Q: What does DFT (PBEsol) give for Ta₂NbSi₆ (C222, #21) ((001) biaxial strain, ε = +1%) (remark: doubtful: the average over energy may be far from the value at the Fermi level itself, and can even change the other way)?
A: The density of states within about 0.2 eV of the Fermi level is 0.362 states/eV per atom.

Q: What does MACE-MPA-0 (machine-learned potential) give for TiO₂ (titanium(IV) oxide) (Fd3̄m, #227) (at 4.5 GPa)?
A: The volume is 23.6 Å³ per atom.
Experiment gives TiO2 (P42/mnm) at ambient pressure a volume of 10.39 Å³/atom (diffraction).

Q: What does DFT (r2SCAN) give for AgCuCl2 (P3m1)?
A: The volume is 22.2 Å³ per atom.

Task: estimate the MACE-MPA-0 (machine-learned potential) result for Co3Ag3Sn2 (Pmm2) (remark: without LO-TO splitting).
Answer: highest zone-center phonon frequency 196 cm⁻¹

Task: estimate the rSCAN result for Nb3VO8 (Cmmm) (remark: doubtful: it includes the strain energy of another functional's geometry).
Answer: formation energy -2.84 eV per atom

Task: estimate the DFT (LDA) result for NbSi₄C₅ (I4̄m2, #119).
Answer: density of states within about 0.2 eV of the Fermi level 0.294 states/eV per atom

Task: estimate the HSE06+D3(BJ)-ATM result for HgZn₃S₃Te (Cm, #8) (uniaxial [001] strain of +0.75%).
Answer: calculated band gap 0.89 eV

Task: estimate the WC result for CaCu5-type LaCo₅ ((0001) biaxial strain, ε = +1.5%).
Answer: net magnetic moment 1.18 μB per atom
Experiment gives unstrained LaCo5 (CaCu5 type, P6/mmm) a saturation moment per atom of 1.18 μB.

Task: estimate the DFT (PBEsol) result for PdGeO₂ (R3̄m, #166) ((0001) biaxial strain, ε = +1.2%).
Answer: strain normal to the (0001) plane -0.949 %

Task: estimate the DFT (PBEsol) result for rock salt nickel monoxide (remark: not the ground state).
Answer: density of states within about 0.2 eV of the Fermi level 0.870 states/eV per atom, mean Fermi velocity 3.622 10⁵ m/s, spin polarisation near the Fermi level -20.33 %, shear modulus (Hill average) 52.91 GPa, Young's modulus (Hill average) 145.1 GPa and elastic constant C11 269.3 GPa
When NiO (Fm-3m) is measured, the shear modulus is 90.77 GPa (single crystal, 298 K), the Young's modulus is 231.9 GPa (single crystal, 298 K) and the C11 is 344.6 GPa (bunsenite, single crystal, 298 K).

Task: estimate the DFT (PBE) result for YScAlN₃ (P3m1, #156) (remark: without LO-TO splitting).
Answer: highest zone-center phonon frequency 647 cm⁻¹

Task: estimate the DFT (r2SCAN) result for ZrPbTe4 (Cmc21) (remark: doubtful: it includes the strain energy of another functional's geometry).
Answer: formation energy -0.61 eV per atom

Task: estimate the DFT (LDA) result for Cd3In2GeO8 (Cm) (-3% uniaxial strain along [100]).
Answer: lattice constant a 17.45 Å, lattice constant b 3.382 Å, lattice constant c 6.234 Å, density 6.966 g/cm³, mean distance to the nearest neighbour 2.013 Å and shortest distance from O to its first shell of neighbours 1.769 Å

Q: What does rev-vdW-DF2 give for Ge₂Sb₂S₅ (Cm, #8)?
A: The formation energy is -0.33 eV per atom.

Q: What does DFT (PBEsol) give for HfTiSn₂O₈ (P3m1, #156) (uniaxial [0001] strain of +0.5%) (remark: doubtful)?
A: The mean electron effective mass is 5.48 electron masses.

Q: What does PBE+D3 give for Ga2NSb (P3m1)?
A: The volume is 19.3 Å³ per atom.

Task: estimate the DFT (r2SCAN) result for CsCl-type PdMn (remark: not the ground state).
Answer: density of states within about 0.2 eV of the Fermi level 0.455 states/eV per atom, mean Fermi velocity 7.246 10⁵ m/s, spin polarisation near the Fermi level -34.78 % and largest spin moment on one atom 4.022 μB
Measurements on PdMn (CuAuI type, P4/mmm) find an ordered moment of 4.4 μB (for Mn, 298 K, neutron diffraction).

Task: estimate the PET-OMat-S (machine-learned potential) result for chalcopyrite CuGaSe2 (I-42d) (at 4 GPa).
Answer: lowest optical phonon at the zone centre (negative if imaginary) 50.79 cm⁻¹

Q: What does DFT (LDA) give for In₂Ga₃P₂As₃ (Imm2, #44) (at 2 GPa)?
A: The mean electron effective mass is 0.04 electron masses.

Task: estimate the PBE+D3(BJ) result for ScCl3 (R-3) (+1.5% biaxial strain in the (0001) plane).
Answer: lowest optical phonon at the zone centre (negative if imaginary) 77.82 cm⁻¹

Q: What does revPBE+D3(BJ) give for hexagonal lanthanum trichloride ((0001) biaxial strain, ε = +2.4%)?
A: The volume is 26.7 Å³ per atom.

Q: What does PET-OMAD-S (machine-learned potential) give for CuAu-ordered Ga2AsSb (P-4m2) (remark: without LO-TO splitting)?
A: The highest zone-center phonon frequency is 237 cm⁻¹.

Task: estimate the DFT (PBEsol) result for NiPt (R3̄m, #166) (uniaxial [0001] strain of -1.2%).
Answer: lattice constant a 2.687 Å, lattice constant c 12.40 Å, density 16.30 g/cm³, mean distance to the nearest neighbour 2.584 Å, shortest distance from Ni to its first shell of neighbours 2.584 Å and longest distance from Ni to its first shell of neighbours 2.687 Å

Task: estimate the DFT (PBE) result for Zn₂SnSiO₆ (R3, #146) ((0001) biaxial strain, ε = -2.4%).
Answer: energy relative to the unstrained cell 15.71 meV/atom and mean in-plane stress, positive in tension -10.20 GPa